HSE06 gives the (10-10) surface of MgZn2F6 (P-31m) (8.8 Å film) a calculated direct band gap of 6.968 eV.
GGA-PBEsol predicts that the (001) surface of SrV2O6 (C2/c) (8.4 Å film) has a calculated direct band gap of 2.741 eV.
HISS gives AcOH (R-3m) a calculated direct band gap of 5.352 eV.
HSE12s gives Pt3S8Sn (P2/m) a calculated direct band gap of 2.187 eV and a direction-averaged hole mass mh (harmonic mean) of 1.305 m_0.
HSEsol predicts that a sheet of MoSeTe (Pnnm) (1 layer) has a calculated direct band gap of 1.827 eV.
HSE06 predicts that ordered Cs0.5Rb0.5InO (Cm) has a calculated direct band gap of 1.934 eV.
HSEsol predicts that the AlGeP (11-20) surface (P3m1) (7.8 Å film) has a calculated direct band gap of 1.122 eV.
HSEsol predicts that the AuGaSe2 (101) surface (P42/m) (13.2 Å film) has a calculated direct band gap of 3.033 eV.
WC predicts that the (11-20) surface of cesium tribromide (CsBr3) (R-3m) (16.0 Å film) has a calculated direct band gap of 1.994 eV.
GGA-PBEsol predicts that the (11-20) surface of KZnP (P63/mmc) (6.1 Å film) has a calculated direct band gap of 1.099 eV.
Experimentally, bulk As2In3P (alloy, F-43m) has a band gap of 0.7 eV (0 K, transmission edge and photoluminescence). HSE06 predicts that the As2In3P (100) surface (Imm2) (6.4 Å film) has a calculated direct band gap of 1.549 eV.
As measured, MgTiO3 (geikielite, R-3) has a band gap of 3.7 eV. sX-LDA gives MgTiO3 (P-1) a calculated direct band gap of 5.324 eV.
HSE06 predicts that the (100) surface of WTiO4 (P21212) (4.6 Å film) has a calculated direct band gap of 1.513 eV.
HSE06 gives a (100) film of Ba2S3Sr (about 11 Å thick ({110} on the underlying cubic axes), with Ra for the outermost Ba) a calculated direct band gap of 2.628 eV.
r2SCAN+rVV10 gives ordered Mg0.4Zn0.6S0.8Te0.2 (R3m) a calculated direct band gap of 0.669 eV.
HSE06+D3(BJ) gives a sheet of GaInSe3 (P21/m) (1 layer) a calculated direct band gap of 1.942 eV.
AM05 gives the N2S2SeY4 (010) surface (C2/m) (7.6 Å film) a calculated direct band gap of 1.834 eV.
HSE06 predicts that AsSbSnZn (Cc) has a calculated direct band gap of 0.436 eV.
HSE06 predicts that the perovskite zinc metagermanate (001) surface (Pnma) (5.0 Å film) has a calculated direct band gap of 3.422 eV.
r²SCAN predicts that the ordered ZnSn0.5Si0.5As2 (100) surface (I-42m) (8.5 Å film) has a calculated direct band gap of 0.278 eV.
HSEsol gives the Cu2SeSiTe2 (010) surface (Cmc21) (3.5 Å film) a calculated direct band gap of 2.134 eV.
Experimentally, bulk In0.5Ga0.5Sb (alloy, F-43m) has a band gap of 0.43 eV. GGA-PBEsol gives the ordered In0.5Ga0.5Sb (110) surface (Pmc21) (7.7 Å film) a calculated direct band gap of 0.705 eV.
HISS gives a sheet of Ga5InSe3Te3 (Cm) (1 layer) a calculated direct band gap of 2.649 eV.
HISS+SOC gives the ordered Mg0.25Zn0.75Se0.75Te0.25 (11-20) surface (R3m) (4.1 Å film) a calculated direct band gap of 3.747 eV.